formula & symmetry & case & method & remark & result & expt. \\
\hline
tetragonal Ag2MgGeTe4 & I-4 & - & G0W0@r2SCAN (with r2SCAN's spin-orbit coupling added) & - & theoretical minimum direct band gap (G0W0+SOC) 1.04 eV; smallest vertical gap minus band gap by single-shot GW including spin-orbit effects 0.00 eV & - \\
orthorhombic LaMg4Al2(010) slab & Cmmm & - & r²SCAN & - & electron work function 3.69 eV & - \\
CsSnSe3 & P-1 & - & r2SCAN+rVV10 & - & bulk modulus B 17 GPa & - \\
tetragonal BeHgGe2P4 & I-4 & - & r²SCAN & - & bulk modulus B 83 GPa & - \\
trigonal Tl3InS2 & P3m1 & - & r2SCAN+rVV10 & - & cell volume per atom 28.3 Å³/atom & - \\
orthorhombic Sc2InTe4 & Cmcm & - & r2SCAN+rVV10 & - & total magnetic moment per atom 0.00 μB per atom & - \\
triclinic Ti4Nb3Mo2(22-1) slab & P-1 & - & r²SCAN & - & electron work function 4.50 eV & - \\
orthorhombic PtSi2 & Pnnm & dilute Sc impurity & r²SCAN & - & dissolution energy of scandium -0.99 eV; solution enthalpy ΔH_sol of Sc at the solid solubility limit 1.51 eV; Sc-induced volume change per dopant atom 3.3 Å3 & - \\
orthorhombic ScNiB4 & Pbam & - & RPBE & −0.67 eV on another face & H adsorption energy (RPBE) -0.88 eV & - \\
Th6Mn23-type Hf6Co23 & - & - & r2SCAN+rVV10 & - & formation energy per atom -0.21 eV atom⁻¹ & - \\
orthorhombic CaIn2S4 & Pnma & - & HSE06 with spin-orbit coupling & - & theoretical VBM–CBM gap 2.56 eV & CaIn2S4 (Fd-3m): band gap = 1.98 eV \\
triclinic NaCa8SmTi10Si10O50 & P1 & - & the study of doping limits (r2SCAN, against HSE06's band edges) & - & n-type doping limit below the conduction band minimum 0.41 eV & - \\
cubic LaOs4Sb12 & Im-3 & - & r2SCAN+rVV10 & - & mass density 9.65 g cm⁻³; formation energy with respect to competing phases -32 meV atom⁻¹; cohesive energy 4.51 eV atom⁻¹; D(EF) 0.56 per eV per atom & - \\
orthorhombic Ti3B4 & Immm & - & PBEsol & - & G 226 GPa; modulus of elasticity 515 GPa & - \\
triclinic NiTa2O6 & P-1 & - & r2SCAN+U & - & cell volume per atom 12.4 Å³/atom & NiTa2O6 (P42/mnm): volume = 11.33 Å³/atom (diffraction) \\
orthorhombic SrPrInO4(100) slab & P212121 & - & r²SCAN & - & surface energy γ 1.08 J m-2 & - \\
Tl2PbHfSe4 & C2/c & - & r2SCAN+rVV10 & - & bulk modulus B 44 GPa & - \\
Ag7NiSb8S8 & P1 & - & HSE06 & - & theoretical VBM–CBM gap 0.68 eV & - \\
CaLaAlO4 & I4mm & element: Al & r2SCAN-L & - & mean ²⁷Al NMR shielding constant 591 ppm; spread in σ_iso(²⁷Al) between sites 0 ppm & - \\
CO2 phase I(100) slab & - & - & r2SCAN+rVV10 & - & surface energy γ 0.14 J m-2 & - \\
hexagonal TmMnGe & P-62m & - & r²SCAN & - & cell volume per atom 19.1 Å³/atom & volume = 19.01 Å³/atom (diffraction) \\
monoclinic Cd2TeO5 & C2/c & - & r²SCAN & - & clamped-ion permittivity ε∞ computed with the r2SCAN functional 4.32 & - \\
tetragonal La2CdO2Se2 & P42/nmc & - & r2SCAN+rVV10 & - & formation energy per atom -2.68 eV atom⁻¹ & - \\
tetragonal Ba2HfS4 & I4/mmm & neutral S monovacancy (VS) & r2SCAN+rVV10 & - & M_tot(with vacancy) − M_tot(pristine) 0.00 Bohr magnetons & - \\
Mn6Au(P3O10)(P2O7)2 & P21/m & - & r2SCAN+U & - & mass density 4.15 g cm⁻³; formation energy with respect to competing phases 43 meV atom⁻¹ & - \\
monoclinic InGa2AlO6 & C2/c & Na interstitial (Na_i) & the study of a defect (r2SCAN, against HSE06's band edges) & - & E_form (mid-gap Fermi level, growth conditions favoring the defect) 1.27 eV; energy to form the interstitial from its elemental reservoir at a mid-gap Fermi level -0.21 eV & - \\
Cu2ZnGeTe3S & Cm & - & r²SCAN & - & mass density 5.69 g cm⁻³; formation energy with respect to competing phases 60 meV atom⁻¹; cohesive energy 3.15 eV atom⁻¹ & - \\
Pd3Te4 & R-3m & (0001) surface & RPBE & - & E_ads of CO (RPBE) -0.01 eV; E_ads of COOH (RPBE) 0.51 eV; E_ads(CO) − E_ads(COOH) (RPBE) -0.52 eV & - \\
tetragonal Ba3Hf2O7 & I4/mmm & - & evGW0 & - & theoretical VBM–CBM gap 5.90 eV & - \\
monoclinic V2O3(SeO4)2 & C2/c & - & HSE06 & - & theoretical VBM–CBM gap 3.73 eV & - \\
orthorhombic Ti4BeN2(023) slab & Cmcm & - & r²SCAN & - & surface energy γ 2.40 J m-2 & - \\
hexagonal Nb3GaC2 & P63/mmc & - & r2SCAN+rVV10 & - & mass density 7.78 g cm⁻³; formation energy with respect to competing phases -13 meV atom⁻¹; cohesive energy 7.12 eV atom⁻¹; D(EF) 0.24 per eV per atom & - \\